Simulation summary

Calculations on SiGe (P3m1, #156) (under uniaxial strain of +2.4% in the [11-20] direction) with Tersoff (force field) yield a cell volume per atom of 21.6 A^3/atom.
Measurements on GaF3 (R-3c) find a volume of 11.77 Å³/atom (293 K, diffraction). With DFT (PBEsol), we obtain for gallium(III) fluoride (R-3c, #167) a cell volume per atom of 11.7 A^3/atom.
With DFT (PBE), we obtain for Al3In3Au2Co2 (Pm, #6) (+1.2% biaxial strain parallel to (001)) a cell volume per atom of 18.2 A^3/atom.
Calculations on InSc4BP6 (P3m1, #156) with DFT (PBEsol) yield a cell volume per atom of 21.6 A^3/atom.
Calculations on MoWO6 (P4mm, #99) (-1% biaxial strain parallel to (001)) with DFT (PBEsol) yield a cell volume per atom of 13.8 A^3/atom.
With MACE-MPA-0 (machine-learned potential), we obtain for Ir2MoB4 (Immm, #71) (remark: doubtful: it relaxed to a cell whose proportions differ from the given one's by over 8%) a cell volume per atom of 9.7 A^3/atom.
With DFT (r2SCAN), we obtain for GaIn2S3 (Immm, #71) a cell volume per atom of 21.3 A^3/atom.
With DFT (PBE), we obtain for NiTiGe2Si2 (C2, #5) a cell volume per atom of 14.8 A^3/atom.
With DFT (LDA), we obtain for VTaLiNaO6 (R3, #146) (-1.2% biaxial strain parallel to (11-20)) a cell volume per atom of 10.1 A^3/atom.
In the lab, KTcO4 (I41/a) at ambient pressure shows a volume of 16.99 Å³/atom (diffraction). With DFT (LDA), we obtain for scheelite-type potassium tetraoxotechnetate(VII) (I4_1/a, #88) (under 12 GPa) a cell volume per atom of 12.5 A^3/atom.
Calculations on ZnCdCaSb2 (P3m1, #156) (-1% biaxial strain parallel to (0001)) with DFT (PBEsol) yield a cell volume per atom of 26.0 A^3/atom.
With DFT (PBE), we obtain for ZnHgS2 (P3m1, #156) (under uniaxial strain of -1.6% in the [0001] direction) a cell volume per atom of 23.3 A^3/atom.
With PBE+U, we obtain for Pd4Gd3As2P2 (Pmmm, #47) a cell volume per atom of 19.2 A^3/atom.
Calculations on PdPtSe4 (P2_1/c, #14) with rev-vdW-DF2 yield a cell volume per atom of 22.3 A^3/atom.
With PET-MAD-S 1.6 (machine-learned potential), we obtain for Pb2Be2As3P (R3m, #160) a cell volume per atom of 23.2 A^3/atom.
With DFT (PBEsol), we obtain for NiCoSi4 (R-3m, #166) (under uniaxial strain of -0.75% in the [0001] direction) a cell volume per atom of 12.6 A^3/atom.